crystal  space group  system  theory  remark  result  experiment
Ge2 N2 O1  Cmc21  -  r2SCAN+D3(BJ)  doubtful: it includes the strain energy of another functional's geometry  enthalpy of formation -0.69 eV per atom  -
ordered CsNa0.5Li0.5Te  P-4m2  -  DFT-PBEsol  -  length of lattice vector a 5.148 Å; unit-cell edge length c 8.327 Å; theoretical density 4.145 g/cc; average distance from each atom to its closest neighbor 3.294 Å  -
Hf2 P1 Se2  R-3m  -  optB88-vdW  -  volume per atom 22.4 Å^3/atom  -
Hg3 Pb1 S5 Zn1  R3m  on the lattice of CdHg3ZnS5  DFT (r2SCAN)  -  average distance from each atom to its closest neighbor 2.467 Å; ⟨d⟩ from the Pb site to its 4 NNs 2.765 Å  -
Ge1 Hf1 Zn2  P4/mmm  -  DFT-PBEsol  -  enthalpy of formation -0.34 eV per atom  -
beta-bismuth tetratitanate  -  -1% uniaxial strain along [010]  DFT-PBEsol  without LO-TO splitting  highest phonon wavenumber at q = 0 (without LO–TO splitting) 882 cm⁻¹  -
copper(I) chromite (CuCrO2)  Cmcm  -1.5% uniaxial strain along [100]  DFT (r2SCAN)  -  volume per atom 10.7 Å^3/atom  unstrained CuCrO2 (R-3m): volume = 10.91 Å³/atom (diffraction)
Al1 Sr4 Zn1  P4/mmm  on the lattice of Ca4ZnAl  DFT (r2SCAN)  doubtful  density of states within about 0.2 eV of the Fermi energy 0.538 states/eV per atom  -
Al2 In1 P3  P3m1  -  r2SCAN+D3(BJ)  -  volume per atom 21.8 Å^3/atom  -
Heusler TaNi2Al  -  +1% biaxial strain in the (001) plane  EAM (force field)  -  volume per atom 13.7 Å^3/atom  -
Ca1 Sb1 Sn2  P4/mmm  -4.5% biaxial strain in the (001) plane, other dimensions held  DFT (r2SCAN)  -  average distance from each atom to its closest neighbor 3.134 Å; shortest center-to-vertex distance in the Ca coordination polyhedron 3.134 Å; distance from Ca to its farthest first-shell neighbor 3.350 Å  -
ordered Sc0.625Ga0.375N  Immm  -  PET-OMAD-S (machine-learned potential)  -  volume per atom 10.6 Å^3/atom  -
InAl4SbAs4  R3m  +0.5% biaxial strain in the (11-20) plane  PET-OMAD-S (machine-learned potential)  -  E_strained − E_unstrained 0.438 meV per atom; average in-plane stress (tensile positive) 0.577 GPa  -
ordered Hf0.5Ti0.5Se2  P2/m  -  TM  -  calculated VBM–CBM gap 0.00 eV  -
Cd2Y6Ga3Si  I4mm  -  hybrid DFT (HSE06)  -  density of states within about 0.4 eV of the Fermi energy 0.446 states/eV per atom  -
Hf1 S6 Ti2  P-31m  -1.5% biaxial strain in the (0001) plane  r2SCAN+D3(BJ)  without LO-TO splitting  highest phonon wavenumber at q = 0 (without LO–TO splitting) 371 cm⁻¹  -
Sc2PdCu  P4/mmm  -  MACE-MPA-0 (machine-learned potential)  -  volume per atom 17.7 Å^3/atom  -
BeCd3Se4  I-42m  -  N12  doubtful  static k value 10.8  -
2H-tantalum(IV) selenide  P63/mmc  -0.8% uniaxial strain along [1-100]  HSE06+D3(BJ)  -  volume per atom 20.6 Å^3/atom  unstrained TaSe2 (P63/mmc): volume = 21.58 Å³/atom (diffraction)
Al2 N1 P1  Pmc21  -  WC  -  calculated minimum direct band gap 0.649 eV  -
Ca2 I1 N1  P63/mmc  +3% biaxial strain in the (10-10) plane  r2SCAN+D3(BJ)-ATM  -  E_strained − E_unstrained 14.17 meV per atom; average in-plane stress (tensile positive) 3.198 GPa  -
Al1 H1 O3 Sr2  I4mm  -  HSE06+BSE  -  electron–hole binding energy of the lowest direct excitonic state 0.629 eV; spectral position of the lowest-energy bright exciton 5.248 eV; index of refraction n at a wavelength of 589 nm accounting for electron-hole attraction 2.025  -
Cr1 H6 Mg1  R-3  -  DFT-PBEsol  doubtful  length of lattice vector a 4.871 Å  -
ordered Mg0.25Zn0.75O  I-42m  -  GW (G₀W₀@HSE06)  -  calculated minimum direct band gap 3.813 eV  Mg0.25Zn0.75O (alloy, P63mc): band gap = 3.83 eV (film, optical absorption)